DFT results

compound	space group	case	functional	remark	result	experimental value
bcc elemental chromium	-	(111) face, 9.9 Å slab	RPBE	doubtful	E_vac − E_F 3.94 eV	Cr (Im-3m): work function = 4.45 eV (approximate, photoelectric threshold)
wurtzite cadmium monoxide	P63mc, No. 186	(11-20) face, 7.3 Å slab	DFT (LDA)	doubtful: it includes the strain energy of another functional's geometry	surface energy per unit area 0.96 J/m2	CdO (Fm-3m): mean surface energy = 0.5 J/m² (rough surface enthalpy from heat of dissolution of powder, heat of solution calorimetry)
Al2CoNi	P4/mmm, No. 123	(110) face, 8.2 Å slab	SevenNet-0 (machine-learned potential)	-	surface energy per unit area 1.47 J/m2	-
Au7Cs4Sn2	R-3m, No. 166	-	PET-OMat-S (machine-learned potential)	-	mean atomic volume 33.1 Å3/atom	volume = 30.41 Å³/atom (diffraction)
Al3As6B2Ga	Cm, No. 8	substitutional Zn impurity at the Al site (Zn_Al) (site 1 of 3), on 1 of 9 sublattice sites	DFT (PBE)	-	lattice parameter along the a axis 12.86 Å; lattice constant b 3.787 Å; unit-cell edge length c 11.01 Å; average of the 4 shortest interatomic distances from the doping site 2.407 Å; per-atom volume change ΔV/V_0 -0.425 %	-
TaVC2	P4/mmm	neutral V vacancy, 32-atom cell, from the pure elements	PET-OMat-S (machine-learned potential)	-	energy of formation 3.40 eV	-
Si4TiZr	F222, No. 22	(110) face, 8.6 Å slab	MACE-MPA-0 (machine-learned potential)	-	surface energy per unit area 1.98 J/m2	-
Co3Ge2Hf2SiTi	Pm, No. 6	-	MACE-MPA-0 (machine-learned potential)	-	mean atomic volume 14.5 Å3/atom	-
O6S2Ti3Zr	C2/m, No. 12	-	r2SCAN+rVV10	doubtful: it includes the strain energy of another functional's geometry	excess enthalpy over a mechanical mixture of Cmmm ZrTi3O8 and Cmmm ZrTi3S8 191.9 meV atom⁻¹	-
IrPtSi2	P21/m, No. 11	substitutional Sb impurity at the Si site (Sb_Si) (6-fold site), on 1 of 16 sublattice sites	DFT (r2SCAN)	-	ΔE_sub 1.70 eV	-
cubic perovskite calcium metastannate	-	-	DFT (PBEsol)	-	mean atomic volume 13.0 Å3/atom	volume = 10.97 Å³/atom (diffraction)
GeHf3N8Si2	Pm, No. 6	-	DFT (PBE)	-	conduction-band effective mass 0.43 m₀	-
As2GaLiNa2	Cmce, No. 64	(110) face, 13.9 Å slab	PBE+D3	doubtful: it includes the strain energy of another functional's geometry	surface energy per unit area 0.76 J/m2	-
B1 barium monoselenide	-	(001) face, 13.1 Å slab	HSE06@PBE	-	theoretical smallest direct gap 2.721 eV	bulk BaSe (NaCl type, Fm-3m): smallest direct gap = 3.66 eV (single crystal, 2 K, direct gap at X point)
BST 50/50	R3m, No. 160	-	hybrid DFT (HSE06)	doubtful: it includes the strain energy of another functional's geometry	excess enthalpy over a mechanical mixture of R3m BaTiO3 and R3m SrTiO3 10.63 meV atom⁻¹	-
CdSb2Sn	R3m, No. 160	(11-20) face, 9.3 Å slab	DFT (PBEsol)	-	electron affinity χ 4.50 eV	-
NiPt	-	(110)-cut slab, approximately 8 Å thick, {100} in cubic notation, with copper replacing the outermost platinum	DFT (PBE)	-	theoretical bandgap 0.00 eV	-
AgLi2Sn	F-43m, No. 216	(110) face, 7.0 Å slab	DFT (PBEsol)	-	E_vac − E_F 4.03 eV	-
Pb2HfZrO6	P4/mmm	-	DFT (PBEsol)	-	C44 68.52 GPa; maximum phonon frequency at Γ (simulation cell) 816.7 cm-1	-
C2NbTa	P4/mmm, No. 123	-	PET-MAD-S 1.6 (machine-learned potential)	-	mean atomic volume 11.2 Å3/atom	-
P2Ru2Y	I4/mmm, No. 139	-	DFT (PBE)	-	electronic DOS in a window of about ±0.2 eV centered on the Fermi energy 0.367 states/eV per atom	-
NaMnAs	P4/nmm	-	DFT (LDA)	-	maximum atom-resolved spin moment 3.743 Bohr magnetons	ordered moment = 4 μB (tetragonal Cu2Sb-type, powder, for Mn, neutron diffraction)
GeSbTi	P4/nmm, No. 129	(100) face, 7.4 Å slab	DFT (LDA)	-	electronic DOS in a window of about ±0.2 eV centered on the Fermi energy 0.753 states/eV per atom	-
GaRu3	I4/mmm, No. 139	(100) face, 7.4 Å slab	DFT (LDA)	doubtful: it includes the strain energy of another functional's geometry	surface energy per unit area 2.83 J/m2	-
SnSi4C5	R3m	neutral Si vacancy (site 1 of 4), 30-atom cell	DFT (LDA)	-	total spin magnetic moment of the cell 0.000 Bohr magnetons; maximum atom-resolved spin moment 0.000 Bohr magnetons	-
cuprite red copper oxide	-	(111) face, 4.9 Å slab	DFT (PBEsol)	-	mean nearest-neighbour (NN) spacing 1.819 Å; vertical distance between the film's topmost and bottommost nuclei 3.897 Å; shortest interatomic distance d_min 1.798 Å	-
MoSeTe	P-3m1	sheet, 2 layers	PBE+D3(BJ)	-	conduction-band effective mass 0.60 m₀	-
GeSiW	Cmcm, No. 63	(001) face, 9.3 Å slab	PET-MAD-S 1.6 (machine-learned potential)	-	surface energy per unit area 1.70 J/m2	-
tripotassium phosphide	P63/mmc, No. 194	-	DFT (PBE)	-	enthalpy of formation -0.23 eV atom⁻¹	-
HgY2Zn	Fm-3m, No. 225	-	revPBE	-	mean atomic volume 25.1 Å3/atom	-
niobium(IV) sulfide	R-3m, No. 166	atomically thin sheet, layer count 3	PBE+D3(BJ)	-	energy of cleavage 0.54 J/m2	-
Cd4S3Se	P3m1, No. 156	substitutional Au impurity at the Cd site (Au_Cd) (site 4 of 4), 25% Au doping	DFT (PBE)	doubtful	total spin magnetic moment of the cell 0.104 Bohr magnetons; maximum atom-resolved spin moment 0.058 Bohr magnetons	-